{"formula": "Al7As5Sb2", "sg": "No. 119", "xc": "CAM-B3LYP", "remark": "doubtful: the k-mesh, or the interpolation on it, may be too coarse", "computed energy band gap [eV]": 6.41}
{"formula": "Ga2SeS2", "sg": "Cm", "xc": "evGW@r²SCAN", "computed energy band gap [eV]": 2.73}
{"formula": "AgCu2AsTe4", "sg": "I-42m", "xc": "PBEsol+U", "computed energy band gap [eV]": 0.00}
{"formula": "KHCl2", "sg": "R-3m", "xc": "HSE", "computed energy band gap [eV]": 6.67}
{"formula": "VMg3O4", "sg": "No. 13", "case": "-3.6% biaxial strain in (100), no Poisson relaxation", "xc": "HSE", "computed energy band gap [eV]": 3.88}
{"formula": "GaAs", "case": "shear strain of +0.75% between the [110] and [001] directions", "xc": "HSE", "computed energy band gap [eV]": 1.36, "lab value": "unstrained GaAs (zincblende, F-43m): band gap = 1.42 eV (300 K, spectroscopic ellipsometry)"}
{"formula": "Ag2Cu2TiTe4", "sg": "I-42m", "xc": "r²SCAN0", "computed energy band gap [eV]": 2.44}
{"formula": "InAu2O4", "sg": "No. 88", "case": "lattice fixed to that of Cu2InO4", "xc": "HSE", "computed energy band gap [eV]": 0.00}
{"formula": "YMgNS", "sg": "No. 123", "xc": "WC", "computed energy band gap [eV]": 0.72}
{"formula": "ordered Si0.5Ge0.5", "sg": "No. 166", "case": "+1.5% biaxial strain in (0001), no Poisson relaxation", "xc": "v2-sregTM", "computed energy band gap [eV]": 0.56, "lab value": "Si0.5Ge0.5 (alloy, amorphous): optical gap = 1.45 eV (film, hydrogenated a-Si,Ge:H, about 50 at.% Ge, glow discharge, Tauc plot)"}
{"formula": "Ga4Ca2Sr", "sg": "No. 71", "case": "(001) in-plane biaxial strain of +3.6%", "xc": "HSE", "computed energy band gap [eV]": 0.00}
{"formula": "Be2LiKP2", "sg": "No. 164", "xc": "MN12-SX", "computed energy band gap [eV]": 2.11}
{"formula": "Cd2BeTe3", "sg": "No. 9", "xc": "GGA-PBEsol", "computed energy band gap [eV]": 1.37}
{"formula": "BiBa4AsO8", "sg": "No. 65", "case": "uniaxial strain ∥ [100]: +0.75%", "xc": "HISS+SOC", "computed energy band gap [eV]": 2.96}
{"formula": "fluorite-type HgF2", "xc": "DSH", "computed energy band gap [eV]": 4.67}
{"formula": "CuHfGeSi", "sg": "No. 129", "xc": "HSE", "computed energy band gap [eV]": 0.00}